silver copper selenide [P4/nmm, no. 129], +1% axial strain in the [110] direction / DFT (PBEsol) (remark: doubtful) / DOS near EF (about ±0.2 eV) 0.098 states/eV per atom
rock salt zirconium(III) nitride [Fm-3m, no. 225], at a pressure of 10 GPa / SevenNet-0 (machine-learned potential) / atomic volume 11.9 Å3/atom [experiment: ZrN (Fm-3m) at ambient pressure: volume 11.99 Å³/atom (diffraction)]